Calculated properties

PBE+D3(BJ) predicts that BiTaSe₄ [Cm] ((100) plane strained biaxially by +1%) has a volume of 25.3 Å³/atom.

PET-OMat-S (machine-learned potential) gives CoNiCu₂ [P3m1] ((0001) plane strained biaxially by -1%) a volume of 11.2 Å³/atom.

RPBE gives HfRuN₂ [P4/mmm] a volume of 11.2 Å³/atom.

DFT (LDA) predicts that ZrCl₃ [P6₃/mcm] (-0.75% [11̄00] uniaxial strain) has a volume of 23.7 Å³/atom. As measured, unstrained ZrCl3 (C2/m) has a volume of 40.84 Å³/atom (diffraction).